Computed values

Within DFT-r2SCAN, RhSc2Y in #62 is found to have a volume of 23 Å³/atom.

Experiment gives V2C (Pbcn) a volume of 10.99 Å³/atom (diffraction). Within DFT-r2SCAN, V2C in #164 is found to have a volume of 11 Å³/atom.

Ga4As2O9 in Pbam was studied in r2SCAN+rVV10, where its volume equals 12 Å³/atom.

Within DFT-r2SCAN, W6Sc2CsSi6N18 in #12 is found to have a volume of 13 Å³/atom.

Pd5Se4 in P21/c was studied in DFT-r2SCAN, where its volume equals 19 Å³/atom.

Mg2CrWO6 in P1 was studied in r2SCAN+U, where its volume equals 10 Å³/atom.

GaNdSrO4 in #62 was studied in DFT-r2SCAN, where its volume equals 16 Å³/atom.

Within r2SCAN+rVV10, LiMg3Be12HPo8Te8 in P1 (no spin) is found to have a volume of 26 Å³/atom.

Within optB86b-vdW, Hf3Se2 in I4/mmm is found to have a volume of 21 Å³/atom.

In12Sn5Te12 in I-43m was studied in DFT-PBEsol, where its volume equals 36 Å³/atom.

PdTc in #187 was studied in DFT-r2SCAN, where its volume equals 14 Å³/atom.

PtBa2I2 in #166 was studied in optB86b-vdW, where its volume equals 42 Å³/atom.

Mo2RuNb2Te4 in #83 was studied in DFT-r2SCAN, where its volume equals 31 Å³/atom.

Zn2SiS4 in I-42m was studied in DFT-r2SCAN, where its volume equals 21 Å³/atom.

Within DFT-r2SCAN, Sc2Al2Si3 in R-3m is found to have a volume of 19 Å³/atom.

ZnHfAs2 in #156 was studied in DFT-HSE06, where its volume equals 22 Å³/atom.

MgGa2N2 in P63/mmc was studied in DFT-r2SCAN, where its volume equals 12 Å³/atom.

Within DFT-r2SCAN, V3WRe5Al in P4mm is found to have a volume of 14 Å³/atom.

Within r2SCAN+rVV10, Cd4S4HCl in #11 is found to have a volume of 24 Å³/atom.

Fe2Te in #193 was studied in DFT-r2SCAN, where its volume equals 19 Å³/atom.

Sn2TeI2 in R-3m was studied in rev-vdW-DF2, where its volume equals 37 Å³/atom.

Th3Be2GaSi4 in P-3m1 was studied in DFT-r2SCAN, where its volume equals 20 Å³/atom.

AlSiS3 in #12 was studied in optB86b-vdW, where its volume equals 19 Å³/atom.

Ta6HfMg3O20 in #13 was studied in DFT-HSE06, where its volume equals 11 Å³/atom.